DFT results

1. ZrHg2Sb (I-4m2), -0.8% biaxial strain in the (001) plane: PBEsol V/N 21.5 Å^3/atom
2. magnesium sulphide (MgS) (P4_2/mnm, tetragonal): PET-OMAD-S+D3(BJ) (machine-learned potential) V/N 22.7 Å^3/atom [expt.: MgS (Fm-3m): volume 17.61 Å³/atom (diffraction)]
3. Mn4CoPtNi4 (P4/m): PBEsol (remark: not the ground state) V/N 11.6 Å^3/atom
4. Sr3PbO4 (Pm-3m): PBEsol+U V/N 16.9 Å^3/atom
5. Cu2CoAl4 (P4/mmm): r²SCAN V/N 13.6 Å^3/atom
6. ordered Si0.4Ge0.6 (R3m, rhombohedral), pressure: 3 GPa: PBEsol V/N 20.8 Å^3/atom
7. SnCu2 (P6_3/mmc, hexagonal): PET-OMAD-S (machine-learned potential) V/N 15.4 Å^3/atom
8. A15 AuNb3, -3.6% isotropic strain within the (001) plane: PBEsol V/N 16.5 Å^3/atom [expt.: unstrained AuNb3 (Pm-3n): volume 17.66 Å³/atom (diffraction)]
9. CuNiY (Pmma, orthorhombic): TM V/N 17.3 Å^3/atom
10. pyrite iridium dioxide, pressure: 10 GPa: PET-OMat-S (machine-learned potential) V/N 9.7 Å^3/atom [expt.: IrO2 (P42/mnm) at ambient pressure: volume 10.68 Å³/atom (diffraction)]
11. LuAu2Sn (Fm-3m): MACE-MPA-0 (machine-learned potential) V/N 21.2 Å^3/atom
12. Cu3Ti2Hf2 (P3m1, trigonal): r²SCAN V/N 15.8 Å^3/atom
13. Ru4IrCo (P3m1): PET-OMat-S (machine-learned potential) V/N 13.5 Å^3/atom
14. ordered Ga0.2In0.6Al0.2N (R3m, rhombohedral), uniaxial strain ∥ [11-20]: -2.25%: PET-OMAD-S (machine-learned potential) V/N 13.5 Å^3/atom
15. AlCo4Mn2Si (R-3m, rhombohedral): HSE06 (remark: doubtful) V/N 12.2 Å^3/atom
16. ordered In0.75Ga0.25Sb0.25As0.75 (R3m, rhombohedral), pressure: 4 GPa: PBEsol V/N 26.6 Å^3/atom